Simulation summary

Within r2SCAN meta-GGA, orthorhombic Nb2V2CN3 (No. 65) is found to have a cell volume per atom of 10 A^3/atom.

BaSe (P63mc) was studied in r2SCAN meta-GGA, where its theoretical density equals 4.154 g/cc, its mean NN distance equals 3.190 Å, its lattice constant a equals 5.526 Å, its lattice parameter c equals 13.08 Å and its mean distance between the Se site and its first-shell neighbors equals 3.214 Å. As measured, BaSe (B1, Fm-3m) has a density of 5.02 g/cm³.

Within HSE06 hybrid DFT, monoclinic La3GeS2 (No. 12) (C2/m ordered phase) (remark: doubtful: it includes the strain energy of another functional's geometry) is found to have an energy relative to the ordered Immm structure of 9.322 meV per atom.

Within rVV10, triclinic C8H12N4 (No. 2) is found to have a calculated VBM–CBM gap of 2.9 eV.

trigonal Mg3Cd2HgSe6 (No. 156) (P = 8 GPa) was studied in SCAN, where its hole effective mass m_h* harmonically averaged over directions equals 0.373 m_e.

Within PET-OMAD-S (machine-learned potential), Rb3K2AuSb2 (R-3m) is found to have a cell volume per atom of 37 A^3/atom.

Within EAM (force field), rhombohedral W2MoCo (No. 166) is found to have a lowest optical-branch frequency at the BZ center (negative for an imaginary mode) of 54.74 cm-1.

Within HSE06 hybrid DFT, cubic W2MoNi (No. 225) (in the Ti2MoNi lattice) is found to have a largest local spin magnetic moment μ_spin of 0.000 μB.

monoclinic Cs2UO2Cl4 (No. 12) (biaxially strained by +2.25% in the (001) plane, cell otherwise fixed) was studied in r²SCAN+D4 (remark: doubtful), where its hole effective mass m_h* harmonically averaged over directions equals 5.927 m_e.

Within DFT (PBEsol), β-UCdO4 (ε_[001] = +2.4%, uniaxial) is found to have a cell volume per atom of 14 A^3/atom. Experimentally, unstrained UCdO4 (Cmmm) has a volume of 14.09 Å³/atom (diffraction).

tetragonal RbK2P (No. 123) (ordered P4/mmm structure with 33% unlike-atom pairs) was studied in RPA@r²SCAN, where its energy relative to the ordered Fm-3m structure equals 294.7 meV per atom.

Be3Hg3SeTe5 (P3m1) (+1% uniaxial strain along [0001]) was studied in DFT (PBEsol), where its calculated VBM–CBM gap equals 0.0 eV.